First-principles data

When Rh8Al [#139] is calculated with DFT (PBEsol), the min. optical phonon freq. at Γ (imag. as negative) is 134.3 1/cm.
When wurtz-stannite MgCu2SiS4 is calculated with DFT-LDA, the calculated maximum gap around the Fermi energy is 1.681 eV and the calculated occupied-unoccupied gap is 1.681 eV. Experiment gives it a band gap of 3.2 eV (powder, UV/Vis/NIR diffuse reflectance).
When Pb2HgF6 [#71] is calculated with r2SCAN meta-GGA (remark: doubtful), the hole effective mass (harmonic mean over directions) is 2.641 m0.
When the (111) surface of ceria (CeO2) [Fm-3m] (15.6 Å film) is calculated with HSE06 hybrid DFT, the calculated direct gap Eg,dir is 3.671 eV. In experiments on bulk CeO2 (cubic fluorite, Fm-3m), the smallest direct gap is 3.27 eV (powder, UV-vis absorption).
We ran r2SCAN meta-GGA on the (110) surface of HfRhCuZn [F-43m] (10.9 Å film) and found that its E_vac − EF is 4.26 eV.
We ran SOGGA on the (110) facet of MgMo4Ir5 [#123] (7.8 Å thick film) and found that its E_vac − EF is 4.69 eV.
We ran r2SCAN meta-GGA on the Br_Se defect in Cd2SnSe4 [#121] (1/20 substitution) and found that its total spin moment ms of the cell is 1 Bohr magnetons and its highest spin magnetic moment among all atomic sites is 0.205 Bohr magnetons.
We ran PET-OMat-S (machine-learned potential) on Zn5S2Te3 [#119] (remark: without LO-TO splitting) and found that its highest Γ-point phonon frequency is 272 1/cm.
We ran r²SCAN+rVV10 on Ca2MnRe3O16 [#8] and found that its ΔHf is -2.03 eV/atom.
When the (11-20) surface of Y3Se2 [R-3c] (13.7 Å film) is calculated with PET-OMAD-S (machine-learned potential), the E_surf is 0.82 J/m2.
We ran r2SCAN meta-GGA on FrLuS2 [#166] and found that its ΔHf is -2.05 eV/atom.
We ran mBEEF on the (110) facet of Y2CuGa [#225] (7.4 Å thick film) and found that its density of states within about 0.2 eV of the Fermi energy is 0.657 states/eV per atom.